BaTiO3 (space group Amm2), +2% uniaxial strain along [010] by GW (G0W0 from PBE) => calculated bandgap energy 4.26 eV [experimental value: unstrained BaTiO3 (P4mm): band gap = 3.25 eV]
HfSnO4 (space group Pmmn), at 8 GPa by PBE0@PBE => calculated bandgap energy 4.48 eV
HfTaMoC3 (space group C2/c), +2% uniaxial strain along [010] by DFT-PBE => calculated bandgap energy 0.00 eV
TaNbO5 (space group Pm) by DFT-HSE06 => calculated bandgap energy 3.11 eV
TiNb4Ru5 (space group P4/mmm), +3.6% shear strain between [001] and [100] by rSCAN => calculated bandgap energy 0.00 eV
tetragonal ScAlN2 (space group P-4m2) by GW (G0W0 from PBE) => calculated bandgap energy 3.17 eV
LiAgSe (space group P4/nmm), +2% biaxial strain in the (001) plane, other dimensions held by PBE0 => calculated bandgap energy 1.87 eV
AlN, +2.4% [0001] uniaxial strain, lateral dimensions fixed by WC => calculated bandgap energy 4.01 eV [experimental value: unstrained AlN (wurtzite, P63mc): band gap = 6.23 eV]
rhombohedral In2GaAlS6 (space group R3), at 2 gigapascals by GW (G0W0 from PBE) => calculated bandgap energy 1.62 eV
monoclinic InAl2BN4 (space group Pm) by DFT-HSE06 => calculated bandgap energy 3.40 eV
VCoSi (space group F-43m), +2% biaxial strain in the (001) plane by HSEsol => calculated bandgap energy 1.32 eV
wurtzite ZnS (space group P63mc), +2% biaxial strain in the (0001) plane, other dimensions held by PBEsol+D3(BJ) => calculated bandgap energy 1.94 eV [experimental value: unstrained ZnS (2H, P63mc): band gap = 3.91 eV (2 K, gap at Gamma)]
rhombohedral KLaTe2 (space group R-3m), ε_[1-100] = -3%, uniaxial by r²SCAN+rVV10 => calculated bandgap energy 1.75 eV
monoclinic BiSbS3 (space group C2/m) by PBE+D3 => calculated bandgap energy 0.51 eV
monoclinic In3GaSe4 (space group Cm) by PBE+D3 => calculated bandgap energy 0.36 eV
CdZn3O4 (space group P3m1) by HSE06@PBE => calculated bandgap energy 1.73 eV [experimental value: CdZn3O4 (alloy, P63mc): band gap = 2.46 eV (film, near-band-edge luminescence)]
SnGe3Se4 (space group Pm) by HSE03 => calculated bandgap energy 0.91 eV
WGe2 (space group I4/mmm) by DFT-PBE => calculated bandgap energy 0.00 eV
trigonal WMoS3Se (space group P3m1), biaxially strained by +0.8% in the (0001) plane by GW (G0W0 from LDA) (remark: doubtful) => calculated bandgap energy 1.04 eV
monoclinic HfSi2N4 (space group P2_1/m) by mBJ => calculated bandgap energy 3.16 eV
orthorhombic Ga3P2As (space group Imm2), cell parameters taken from In3P2As by DFT-r2SCAN => calculated bandgap energy 0.00 eV
SnGe2Se3 (space group C2/m) by DFT-PBE (remark: doubtful: the gap is so narrow that the bands may be crossed or inverted) => calculated bandgap energy 0.02 eV
tetragonal Cd5Se2Te3 (space group I-4m2) by RPBE => calculated bandgap energy 0.71 eV [experimental value: CdSe0.4Te0.6 (alloy): band gap = 1.32 eV (minimum of gap versus composition)]
tetragonal CuIn (space group P4/mmm), P4/mmm starting geometry by DFT-PBE => calculated bandgap energy 0.00 eV
cubic Cs2NaGaF6 (space group Fm-3m) by DFT-PBEsol => calculated bandgap energy 6.09 eV
rhombohedral AsRuO3 (space group R3m) by DFT-PBEsol => calculated bandgap energy 0.00 eV
tetragonal TaTe4 (space group P4/mcc), -3.6% biaxial strain parallel to (001), zero out-of-plane strain by DFT-PBEsol => calculated bandgap energy 0.00 eV [experimental value: unstrained TaTe4 (P4/mcc): band gap = 0 eV (metallic, no gap)]
hexagonal CuRhAs (space group P-62m) by DFT-r2SCAN => calculated bandgap energy 0.00 eV
orthorhombic In2AlN3 (space group Cmc2_1), +2.25% biaxial strain parallel to (100), zero out-of-plane strain by PBEsol+D3 => calculated bandgap energy 0.47 eV
orthorhombic AgCuS (space group Cmcm) by DFT-r2SCAN => calculated bandgap energy 0.42 eV [experimental value: AgCuS (room-temperature orthorhombic (beta), Cmc21): band gap = 0.9 eV (optical diffuse reflectance)]
tetragonal CaSrSn2O6 (space group I-42m) by HSE06@PBE => calculated bandgap energy 3.29 eV
Cu2NiSn (space group Cmcm), +0.5% biaxial strain in the (001) plane by DFT-PBE => calculated bandgap energy 0.00 eV